Task: estimate the DFT-r2SCAN result for orthorhombic Ba6 Mg2 Mn1 Mo2 O18 Th1 [No. 71].
Answer: ρ 6.49 g/cm^3, formation energy ΔEcp relative to the most competing phases 54 meV/atom and energy of cohesion 5.83 eV per atom

Task: estimate the DFT-r2SCAN result for the (10-10) face of hexagonal Bi3 La5 Ni1 [No. 189].
Answer: E_vac − EF 3.56 eV

Task: estimate the G0W0@r²SCAN (with r²SCAN's spin-orbit coupling added) result for monoclinic Ag2 Hg2 S2 Se3 Si1 [No. 5].
Answer: calculated direct QP gap (G₀W₀+SOC) 1.22 eV and calculated G0W0+SOC direct–fundamental gap difference 0.00 eV

Q: What does DFT-HSE06 give for K8Sr8BiV7O32 [P1]?
A: The calculated band gap is 3.69 eV.

Q: What does DFT-r2SCAN give for triclinic Ba1 Mo2 S3 [No. 2]?
A: The formation energy from the elements is -1.23 eV per atom.

Experimentally, Ba2YNbO6 (Fm-3m) has a band gap of 3.8 eV (powder, diffuse reflectance).
Q: What does DFT-PBEsol give for double perovskite Ba2YNbO6?
A: The calculated band gap is 3.05 eV.

Experiment gives Dy2S3 (Pnma) a volume of 21.40 Å³/atom (diffraction).
Q: What does DFT-r2SCAN give for Dy2S3 [Pnma]?
A: The volume per atom is 21.4 Å^3/atom.

Q: What does r²SCAN, against HSE06's band edges give for interstitial Ru in ThMo2O8 [P21/c]?
A: The donor CTL below the CB minimum is 1.57 eV, the EA − EV is 4.67 eV and the trap depth of the deepest defect level, relative to the nearest band edge is 2.01 eV.

Q: What does DFT-r2SCAN give for cubic Co3 Fe1 Sn2 Ti2 [No. 224]?
A: The bulk modulus B is 161 GPa.

Task: estimate the DFT-r2SCAN result for monoclinic Al3 Cu4 Te7 [No. 5].
Answer: G-modulus 22 GPa and Young modulus 58 GPa

Q: What does DFT-HSE06 give for orthorhombic In1 Mg2 N4 Sb1 [No. 31]?
A: The calculated band gap is 2.24 eV.

Q: What does DFT-r2SCAN give for orthorhombic Hf1 O3 Sr1 [No. 62] (remark: no self-trapped carrier was found)?
A: The self-trapping energy EST for electrons is 0.00 eV and the self-trapping energy of a metal- or metalloid-centered electron polaron is 0.00 eV.

Task: estimate the DFT-r2SCAN result for the (110) face of Cr3Si-type Ti3Pt.
Answer: surface energy γ 2.28 J m⁻²

Task: estimate the DFT-r2SCAN result for tetragonal Ba1 Cr1 Na2 O5 [No. 140] (face: (0 0 1)).
Answer: proportion of the equilibrium crystal habit covered by {001} faces 22 %

Task: estimate the DFT-r2SCAN result for ScTaC2 [Fd-3m].
Answer: G-modulus 188 GPa and Young modulus 450 GPa

Task: estimate the DFT-r2SCAN result for the (10-14) surface of Ta36AuSi17C18 [R3m].
Answer: surface energy γ 2.48 J m⁻²

Q: What does DFT-r2SCAN give for monoclinic Al4 Ge1 Mg1 N6 [No. 4]?
A: The ρ is 3.70 g/cm^3, the formation energy ΔEcp relative to the most competing phases is 16 meV/atom and the energy of cohesion is 5.37 eV per atom.

Q: What does RPBE give for the (001) face of tetragonal Al1 In1 Rh2 [No. 123]?
A: The E_ads(H) from RPBE is -0.21 eV.

Q: What does RPBE give for the (010) surface of HfZr2CTe [Cmcm]?
A: The E_ads(O) from RPBE is -2.70 eV.

Q: What does DFT-r2SCAN give for cubic Si1 Zn23 Zr6 [No. 225]?
A: The ρ is 7.47 g/cm^3, the formation energy ΔEcp relative to the most competing phases is -27 meV/atom, the energy of cohesion is 2.76 eV per atom and the electronic DOS g(EF) is 0.24 per eV per atom.

Task: estimate the DFT-HSE06 result for Mg6VMn3Fe5H30 [P1].
Answer: calculated band gap 2.22 eV

Q: What does DFT-HSE06 give for Sc2Hf3Ir3Cu2Sn2Sb3 [Imm2]?
A: The calculated minimum direct band gap is 0.82 eV.

Task: estimate the DFT-HSE06 result for Ag3Si8H8I3 [P321].
Answer: calculated minimum direct band gap 2.55 eV

Task: estimate the HSE06, as a correction to r²SCAN result for the (11-1) face of monoclinic Bi1 La1 O4 [No. 13] (remark: about 0.3 eV less on a face of like energy).
Answer: HSE06 ionisation potential (IP) 7.79 eV and depth of the HSE06 conduction band minimum below the vacuum level 5.45 eV